First-principles data

zinc-blende gallium nitride (110) (F-43m), 8.0 Å thin film
functional: vdW-DF
electron affinity: 4.30 eV
measured: GaN (P63mc): electron affinity = 4.1 eV (n-type)

HfO2 (Pca21), (100) surface, 10.4 Å film
functional: HSE06@PBE
electron affinity: 2.43 eV
measured: HfO2 (phase not stated): electron affinity = 2.7 eV

ordered In0.5Ga0.5As (11-20) (P3m1), 8.4 Å thin film
functional: GGA-PBE
electron affinity: 4.00 eV

In3PAsSb (010) (Cm), 8.9 Å thin film
functional: r²SCAN
electron affinity: 3.83 eV

rock-salt CaTe (Fm-3m), (110) surface, 11.1 Å film
functional: HSE
electron affinity: 2.54 eV
measured: CaTe (Fm-3m): electron affinity = 3.53 eV (temperature dependence of conductivity and thermionic emission)

15R-ZnS (R3m), (11-20) surface, 3.8 Å film
functional: GGA-PBE
electron affinity: 3.22 eV
measured: ZnS (zincblende, F-43m): electron affinity = 3.9 eV

ordered InTe0.5Se0.5 (R3m), isolated sheet, 3 layers thick
functional: PBE+D4
remark: doubtful
electron affinity: 4.27 eV

germanium phosphide (GeP) (C2/m), isolated sheet, 3 layers thick
functional: LDA
electron affinity: 4.52 eV

barium chloride (BaCl2), film with its surfaces parallel to the (10-10) planes, thickness t ≈ 14 Å
functional: PBEsol+SOC
electron affinity: 2.27 eV

MnNa2Cl4 (010) (Pbam), 11.7 Å thin film
functional: GGA-PBEsol
electron affinity: 3.39 eV

MnPBr (100) (Pca2_1), 11.7 Å thin film
functional: GGA-PBE
remark: not the ground state
electron affinity: 5.94 eV

AlGaNAs (11-20) (R3m), 7.1 Å thin film
functional: PW91
electron affinity: 4.12 eV

Cd2AsPSe6 (R3), sheet, 4 layers
functional: LDA
remark: doubtful
electron affinity: 5.38 eV

ZrSiC2 (R3m), (11-20) surface, 9.9 Å film
functional: PBE+rVV10L
electron affinity: 2.93 eV

CdZnTe2 (Pmn21), (100) surface, 6.8 Å film
functional: PBE0@PBE
electron affinity: 2.94 eV

lead selenide (PbSe) (Cmcm), isolated sheet, 4 layers thick
functional: GGA-PBE
electron affinity: 3.52 eV
measured: PbSe (Fm-3m): electron affinity = 4.2 eV

tetragonal lanthanum vanadate (100) (I4_1/amd), 11.3 Å thin film
functional: WC
electron affinity: 4.09 eV

Li2TaNbO6 (R-3), (11-20) surface, 10.3 Å film
functional: GGA-PBEsol
electron affinity: 3.90 eV

ordered ZnS0.5Te0.5 (11-20) (P3m1), 6.1 Å thin film
functional: HSE06@PBE
electron affinity: 3.20 eV

Cd2SnO4 (Pbam), (010) surface, 14.9 Å film
functional: LDA
electron affinity: 5.67 eV

ordered Hf0.5Zr0.5O2 (100) (P2_1), 15.3 Å thin film
functional: GGA-PBEsol
electron affinity: 3.86 eV

rubidium hexafluoroarsenate (RbAsF6) (R-3), (11-20) facet, 11.4 Å thin film
functional: LDA
electron affinity: 4.15 eV

ordered Ga0.8Al0.2P (11-20) (R3m), 7.6 Å thin film
functional: revPBE
electron affinity: 3.95 eV

ordered Cs0.5K0.5Br (11-20) (R-3m), 9.9 Å thin film
functional: GGA-PBEsol
electron affinity: 1.69 eV